Calculated properties

Formula  Symmetry  Case  Theory  Remark  Result  observed
TiNbCoSi2  I-4m2, No. 119  at a pressure of 5 GPa  SevenNet-0 (machine-learned potential)  without LO-TO splitting  highest-frequency Γ mode without LO–TO splitting 602 cm^-1  -
Sc3PtGa3Si2  P-62m, No. 189  -  DFT (PBEsol)  -  ρ(300 K) 52 μΩ·cm  -
Ag2HgSnS2Te2  C2, No. 5  -  DFT (PBEsol)  -  ΔHf -0.2 eV atom⁻¹  -
CuC2N2S2  P-1, No. 2  -  Hartree-Fock  -  largest on-site spin moment 0.914 μ_B  ordered moment 0.3 μB (triclinic chain structure, for Cu, 1.4 K, powder neutron diffraction)
Rb3RhH6  Fm-3m  -2.4% uniaxial strain along [110], other dimensions held  HISS+SOC  -  computed band gap Eg 5.2 eV  -
LaCuGa  C2/m, No. 12  -  MS0  doubtful: it includes the strain energy of another functional's geometry  ΔHf -0.5 eV atom⁻¹  -
LaBiRuAlO6  R3  -  r2SCAN meta-GGA  -  a-axis lattice constant 5.589 angstrom; c 12.97 angstrom; ρ 8.122 g/cm3; ⟨dNN⟩ 2.018 angstrom; smallest first-neighbour distance of bismuth 2.351 angstrom; largest Bi–ligand distance in the first coordination shell 2.423 angstrom  -
HfZr2TiN4  Pmmm, No. 47  -  SevenNet-0 (machine-learned potential)  -  volume 12 Å3/atom  -
MgIrAgAl  F-43m, No. 216  -  rev-vdW-DF2  -  ΔHf -0.4 eV atom⁻¹  -
AgAuBr3Cl  Cc  -  SevenNet-0+D3(BJ) (machine-learned potential)  -  compression modulus 15 GPa  -
Zr3NiCu2Al3  P-62m, No. 189  -  HSE12s+SOC  -  average DOS within approximately ±0.2 eV of the Fermi level 0.305 states/eV per atom  -
YTiAg4  Cmmm, No. 65  -  r²SCAN+SOC  -  computed band gap Eg 0.0 eV  -
BaScLiSSe2  Cmcm, No. 63  -  vdW-DF3-opt1  -  computed min. direct gap 1.441 eV  -
Ga5Al3P8  P3m1, No. 156  -  GFN1-xTB (tight binding)  -  compression modulus 69 GPa  -
TiSeTe  P-3m1, No. 164  in the HfSeTe lattice  DFT-LDA  doubtful  average DOS within approximately ±0.2 eV of the Fermi level 0.525 states/eV per atom  -
CaMgPO4F  C2/c, No. 15  [100]–[010] shear strain: +3.38%  r2SCAN meta-GGA  -  ⟨dNN⟩ 1.713 angstrom; smallest first-neighbour distance of magnesium 1.880 angstrom; largest Mg–ligand distance in the first coordination shell 2.131 angstrom  -
HfZr5AuSn  Pmm2, No. 25  -  DFT-LDA  -  average DOS within approximately ±0.4 eV of the Fermi level 0.872 states/eV per atom  -
CdMg4S2Se3  Imm2, No. 44  -  r2SCAN meta-GGA  -  electron effective mass m* 0.23 mₑ  -
SrPtSb-type BaPtAs  -  -  HSE06 hybrid DFT  -  average DOS within approximately ±0.4 eV of the Fermi level 0.524 states/eV per atom; highest zone-center phonon frequency of the computed cell 206.8 cm^-1  -
MgSn2S3  I4/mmm  -  DFT (PBEsol)  -  softest optical mode frequency at q = 0 (negative if unstable) 35.21 cm^-1  -
Hf3ScTi4P4  I4mm, No. 107  -  MACE-MPA-0 (machine-learned potential)  -  isotropic aggregate VS 3.421 km/s; elastic-constant Debye temperature TD 449.1 K  -
AlB5N6  P3m1, No. 156  -  HSE06 hybrid DFT  -  computed band gap Eg 4.9 eV  -
LaPt4Pd  P-6m2, No. 187  -  SG4  -  average DOS within approximately ±0.2 eV of the Fermi level 0.713 states/eV per atom  -
Ca8CoPt  Fm-3m, No. 225  -  MACE-MPA-0 (machine-learned potential)  -  ΔHf -0.1 eV atom⁻¹  -
In2PbI5Cl  P1  -  r2SCAN meta-GGA  -  electron effective mass m* 1.15 mₑ  -
Zr4V3CrGe4  C2/m, No. 12  at a pressure of 15 GPa  HSE06 hybrid DFT  -  average DOS within approximately ±0.4 eV of the Fermi level 0.312 states/eV per atom  -
Ba2CdO3  Immm, No. 71  -  r2SCAN meta-GGA  -  electron effective mass m* 0.38 mₑ  -
Ba2Cu2STeSe  Cm  +2% biaxial strain in the (001) plane  DFT (PBEsol)  -  volume 25 Å3/atom  -
Y2Zr2ZnCd3  I4mm, No. 107  -  PET-MAD-S 1.6 (machine-learned potential)  -  ΔHf -0.2 eV atom⁻¹  -
Na3HF2  Immm, No. 71  +0.8% uniaxial strain parallel to [001]  evGW0@r²SCAN  -  computed band gap Eg 8.7 eV  -
YPt6Sb  P4/mmm, No. 123  -  HISS  -  volume 17 Å3/atom  -
Sc3As2S  Immm, No. 71  at a pressure of 20 GPa  DFT (PBEsol)  -  softest optical mode frequency at q = 0 (negative if unstable) 108.6 cm^-1  -